Computed values

W2Co8NiGa [P3m1, no. 156] by MACE-MPA-0 (machine-learned potential) → shear modulus (VRH average) 74.22 GPa, VRH-averaged elastic modulus E 199.4 GPa, single-crystal elastic constant C11 331.7 GPa, single-crystal elastic constant C12 163.7 GPa, single-crystal elastic constant C13 146.8 GPa, single-crystal elastic constant C33 330.4 GPa
Ba3SrTa2O9 [P63/m], +1.6% biaxial strain in the (0001) plane by r²SCAN → calculated lowest direct band-gap energy E_dir 4.517 eV
Pt2Ni3Si4 [P3m1, no. 156] by r²SCAN → average volume per atom 14 A^3/atom
LaGdNi4Ga2 [P-6m2, no. 187] by TM → density of states within about 0.2 eV of the Fermi energy 0.647 states/eV per atom, electron spin polarization in an energy window around E_F 1.88 %, maximum site-projected spin moment 6.798 μ_B
SnAsS3 [R-3, no. 148], using the SnPS3 cell parameters by r2SCAN+rVV10 → calculated band gap E_g 1.0 eV
SrGaAlS4 [P4/nbm, no. 125] by GGA-PBEsol → wavenumber of the lowest-lying optical phonon at the Brillouin zone centre (negative if imaginary) 58.13 cm^-1
YCrO3 [Pnma], +0.8% uniaxial strain along [100] by r²SCAN (remark: not the ground state) → unit-cell parameter a 5.592 Å, b lattice parameter 7.539 Å, c-axis lattice parameter 5.228 Å, ρ 5.693 g/cm³, average nearest-neighbor distance ⟨d_NN⟩ 2.037 Å, minimum first-shell distance around Y 2.230 Å; vs measured: YCrO3 (Pnma): a = 5.523, b = 7.536, c = 5.244 Å (powder, X-ray diffraction, on the paper's own axes); unstrained YCrO3 (Pnma): density 5780 kg/m³
δ-VPO5, +2% axial strain along [001] at fixed cross-section by r²SCAN → hole effective mass (harmonic mean over directions) 4.400 m_e, E_strained − E_unstrained 3.237 meV atom⁻¹, uniaxial stress (tension positive) 4.018 GPa